Calculated properties

| formula | space group | system | observed | theory | remark | highest zone-center phonon [cm-1] |
|---|---|---|---|---|---|---|
| CaF2-type NiSi2 | - | - | - | GFN1-xTB (tight binding) | without LO-TO splitting | 185 |
| CuIn2 | Fm-3m | on the lattice of AuIn2 | - | PBEsol | without LO-TO splitting | 114 |
| SnZn6SeTe6 | No. 8 | - | - | PET-OMAD-S (machine-learned potential) | without LO-TO splitting | 216 |
| WMo3S6Se2 | Pmm2 | - | - | GFN1-xTB (tight binding) | doubtful: it relaxed to a cell whose proportions differ from the given one's by over 8%; without LO-TO splitting | 423 |
| niccolite (NiAs) | - | (0001) biaxial strain, ε_∥ = -2.4%, ε_⊥ = 0 | - | PBE | without LO-TO splitting | 282 |
| MnCoSb4 | No. 10 | - | - | PET-OMat-S (machine-learned potential) | without LO-TO splitting | 278 |
| hcp Ag | P63/mmc | +3% biaxial strain in the (0001) plane, other dimensions held | - | PET-OMat-S (machine-learned potential) | without LO-TO splitting | 142 |
| Ga5InN6 | No. 146 | - | - | MACE-MPA-0 (machine-learned potential) | without LO-TO splitting | 662 |
| HfCrCSi | No. 160 | - | - | PET-OMat-S (machine-learned potential) | without LO-TO splitting | 625 |
| ordered RuGe0.5Si0.5 | No. 4 | -0.75% [010] uniaxial strain | - | PBE | without LO-TO splitting | 414 |
| Hf4TaN5 | No. 139 | - | - | PET-MAD-S 1.6 (machine-learned potential) | without LO-TO splitting | 564 |
| CdCl2 | No. 166 | biaxial ε_∥ = +1.5%, (0001) plane | - | r²SCAN+D3(BJ) | without LO-TO splitting | 230 |
| zinc-blende ZnO | - | - | ZnO (P63mc): highest zone-centre phonon = 552 cm⁻¹ (the silent B1 mode, at 10 K, by inelastic neutron scattering, on a single crystal) | PBE+D3(BJ) | without LO-TO splitting | 377 |
| rh-In2O3 | - | biaxial ε_∥ = +1.2%, (0001) plane | unstrained In2O3 (R-3c): highest zone-centre phonon = 590.3 cm⁻¹ (powder, room-temperature Raman scattering) | PBE | without LO-TO splitting | 552 |
| BaS | No. 194 | +1.6% [1-100] uniaxial strain | unstrained BaS (Fm-3m): highest zone-centre phonon = 150 cm⁻¹ (infrared reflection TO mode) | PBE | without LO-TO splitting | 234 |
| Mg2PBr | P3m1 | -3.6% biaxial strain in the (0001) plane | - | SevenNet-l3i5 (machine-learned potential) | without LO-TO splitting | 320 |
| Tl3Br2I | No. 187 | +0.5% [0001] uniaxial strain | - | PBEsol | without LO-TO splitting | 109 |
| SnPtTe4 | No. 164 | - | - | r²SCAN+rVV10 | without LO-TO splitting | 178 |
| MoS2 | - | nanosheet, in-plane ε_xx = ε_yy = +0.8% | - | PBE | without LO-TO splitting | 458 |
| WSTe | R3m | -0.5% biaxial strain in the (0001) plane | - | PBE+D3(BJ) | without LO-TO splitting | 395 |
| ordered W0.8Mo0.2 | No. 166 | biaxial ε_∥ = +1%, (0001) plane | - | PBEsol | without LO-TO splitting | 240 |
| ordered InP0.5As0.5 | No. 115 | biaxial ε_∥ = +1%, (100) plane | - | PET-OMat-S (machine-learned potential) | without LO-TO splitting | 277 |
| WTiO4 | Cmmm | - | - | PET-OMAD-S (machine-learned potential) | without LO-TO splitting | 694 |
| InSb | - | - | highest zone-centre phonon = 179.6 cm⁻¹ (zincblende, 300 K, polarized micro-Raman) | PBE | without LO-TO splitting | 164 |
| Co2PtNi5 | P4/mmm | - | - | PET-OMat-S (machine-learned potential) | without LO-TO splitting | 264 |
| CoPt3Ni2 | No. 10 | - | - | EAM (force field) | without LO-TO splitting | 245 |
| ordered ZnTe0.25Se0.75 | No. 215 | - | - | PET-OMat-S+D3(BJ) (machine-learned potential) | without LO-TO splitting | 207 |
| AsAlNSb | No. 156 | - | - | PBE | without LO-TO splitting | 635 |
| PbCdSe2 | No. 166 | - | - | PBEsol | without LO-TO splitting | 152 |
| HfZr2CN2 | No. 156 | - | - | MACE-MPA-0 (machine-learned potential) | without LO-TO splitting | 517 |
| 4H-SiC | No. 186 | 4 GPa | SiC (3-layer polytype, F-43m) at ambient pressure: highest zone-centre phonon = 795 cm⁻¹ (Raman) | PBEsol | without LO-TO splitting | 923 |
| MnVC2 | No. 187 | - | - | PBEsol | without LO-TO splitting | 752 |